Task: estimate the AM05 result for cubic titanium(IV) carbide (under 6 GPa) (remark: without LO-TO splitting).
Answer: ω_max(Γ) 568 cm-1

Task: estimate the HSE06@PBE result for wurtzite MgO [P63mc].
Answer: calculated band gap E_g 5.06 eV
When MgO (phase not stated) is measured, the band gap is 7.8 eV (bulk value, approximate).

Q: What does PBE give for rock salt barium monotelluride?
A: The calculated direct band gap is 1.906 eV.

Task: estimate the PBEsol result for Ti [P6/mmm] (-1.5% biaxial strain in the (0001) plane, other dimensions held).
Answer: calculated band gap E_g 0.00 eV
In experiments on unstrained Ti (P63/mmc), the band gap is 0 eV (a metal, no gap).